Computed values

| compound | symmetry | case | theory | remark | result | experiment |
|---|---|---|---|---|---|---|
| MgCd4S4Te | I-4m2 | - | HSE | - | calculated band gap 1.53 eV | - |
| SiHF3 | Cmc21 | at 1.5 GPa | r²SCAN+D3(BJ) | without LO-TO splitting | top optical phonon 2421 cm-1 | - |
| B3As2Sb | P3m1 | biaxial ε∥ = -1.5%, (10-10) plane | evGW0@r²SCAN | - | calculated band gap 1.16 eV | - |
| CoTa2 | I4/mcm | biaxial ε∥ = -1%, (001) plane | GGA-PBEsol | - | volume 14.9 Å³/atom | unstrained CoTa2 (I4/mcm): volume 15.49 Å³/atom (diffraction) |
| Mn2C | I4/mcm | - | GGA-PBEsol | - | net moment 0.18 μB/atom | - |
| InTlRb2O4 | P2/m | biaxial ε∥ = -1%, (010) plane | GGA-PBEsol | - | lowest optical phonon at the zone centre (negative if imaginary) 75.25 cm⁻¹; mean electronic relative permittivity 4.667; long-wavelength refractive index (mean over directions) 2.160 | - |
| CrInCaF6 | P312 | - | HSE | - | calculated band gap 4.58 eV | - |
| AuPbTeF | P4/nmm | at 6 GPa | MGGAC | - | calculated band gap 0.85 eV | - |
| HfTaSi | Fmmm | - | LDA | - | density of states within about 0.2 eV of the Fermi level 0.534 states/eV per atom | - |
| Sc2MgO4 | Cmcm | - | r²SCAN | - | mean electron mass 1.13 m_e | - |
| MgCdSeS | Pc | - | r²SCAN | - | mean electron mass 0.20 m_e | - |
| Al2GaBAs4 | Pm | - | HSE | - | calculated band gap 1.48 eV | - |
| Mg2Cd3SeTe4 | I-4m2 | - | CAM-B3LYP | - | calculated band gap 4.30 eV | - |
| MoNbSSe3 | P3m1 | - | r²SCAN+rVV10 | - | density of states within about 0.2 eV of the Fermi level 0.496 states/eV per atom | - |
| Nb2HfC2 | R-3m | - | HSE | doubtful: it includes the strain energy of another functional's geometry | energy of formation -0.82 eV/atom | - |
| ZrTi4 | I4/m | - | BEEF-vdW | - | density of states within about 0.2 eV of the Fermi level 1.548 states/eV per atom | - |
| NbPtNi4 | F-43m | - | r²SCAN | - | volume 12.1 Å³/atom | - |
| NiIrRu2 | Pmm2 | - | HSE | - | calculated band gap 0.00 eV | - |
| CoWZrSi2 | I-4m2 | biaxial ε∥ = +3%, (110) plane | r²SCAN+rVV10 | - | net moment 0.47 μB/atom | - |
| brownmillerite Sr2In2O5 | Ima2 | -1.6% uniaxial strain along [100] | HSE | - | calculated band gap 2.37 eV | - |
| chalcopyrite-type CuPN2 | - | - | GLLB-SC | - | hole mass (harmonic mean over directions) 1.645 m_e | - |
| Cu3AuY2 | P4mm | - | r²SCAN | - | density of states within about 0.2 eV of the Fermi level 0.367 states/eV per atom; Drude plasma energy (mean over directions) 4.301 eV; Drude plasma energy (in the basal plane) 4.659 eV; Drude plasma energy (along c) 3.474 eV; resistivity times mean free path, ρλ (mean over directions) 16.83 10⁻¹⁶ Ω m²; resistivity times mean free path, ρλ (in the basal plane) 14.48 10⁻¹⁶ Ω m² | - |
| Bi3K3Te2SSe3 | Cm | - | PBEsol+D3 | doubtful: it includes the strain energy of another functional's geometry | energy of formation -0.73 eV/atom | - |
| VTi4 | I4/m | - | SevenNet-l3i5 (machine-learned potential) | - | lowest optical phonon at the zone centre (negative if imaginary) 91.69 cm⁻¹ | - |
| Al6Zn2Ni | P-62m | - | HSE | - | energy of formation -0.15 eV/atom | - |
| SnGaTi2 | I-4m2 | - | LDA | - | density of states within about 0.2 eV of the Fermi level 0.641 states/eV per atom; mean Fermi velocity 3.329 10⁵ m/s | - |
| BiLu2SbO6 | R3 | biaxial ε∥ = +0.5%, (0001) plane | GGA-PBEsol | - | strain normal to the (0001) plane -0.037 % | - |
| GaIn3S4 | R3m | same cell size and shape as In3GaSe4 | rVV10 | without LO-TO splitting | top optical phonon 259 cm-1 | - |
| Tl3VSe3S | R3m | - | r²SCAN+SOC | - | energy of mixing from Tl3VS4 and Tl3VSe4 in the I-43m structure -1.141 meV/atom | - |
| In5GaS8 | I-4 | at 8 GPa | HSE | - | calculated band gap 0.00 eV | - |
| Ta2ZnAl | I4/mmm | on the lattice of Ta2AuAl | HSE | doubtful | mean Fermi velocity 6.269 10⁵ m/s | - |
| LiNbO2 | P63/mmc | - | LDA | - | volume 9.1 Å³/atom | volume 9.66 Å³/atom (diffraction) |